DFT results

FeGeOS (space group P2_12_12_1), (010)-oriented surface, 3.6 Å slab by DFT-LDA => magnetic moment per atom 0.0 μB per atom
CsICl6 (space group R-3m), (11-20)-oriented surface, 20.0 Å slab by DFT (PBEsol) => calculated VBM–CBM gap 2.1 eV
2H delafossite AgAlO2, indium replacing silver (In_Ag), doped with 12.5% indium by mBJ (remark: doubtful) => calculated maximum gap around the Fermi energy 0.612 eV; vs experiment: AgAlO2 (Pna21): optical gap = 2.95 eV (at an unstated temperature, on a powder)
Hf4SbAs2P (space group P-6m2) by rVV10 => electronic DOS in a window of about ±0.4 eV centered on the Fermi energy 0.302 states/eV per atom
Fr3As (space group P6_3/mmc) by DFT (PBEsol) => electronic DOS in a window of about ±0.2 eV centered on the Fermi energy 0.581 states/eV per atom, elastic stiffness c11 11.81 GPa, elastic stiffness c12 13.71 GPa, elastic stiffness c13 5.13 GPa, elastic stiffness c33 26.56 GPa, elastic stiffness c44 3.69 GPa
Ti5CN4 (space group I4/mmm), (001) surface, 10.6 Å film by HSE06 hybrid DFT => calculated VBM–CBM gap 0.0 eV
Rh, (0001) thin film, roughly 13 angstroms thick by EV93 => electronic DOS in a window of about ±0.2 eV centered on the Fermi energy 1.756 states/eV per atom
Zn8SSe7 (space group R3m), neutral Zn vacancy (site 8 of 8), 48-atom cell, from the pure elements by PET-OMat-S (machine-learned potential) => formation energy E_f 3.0 eV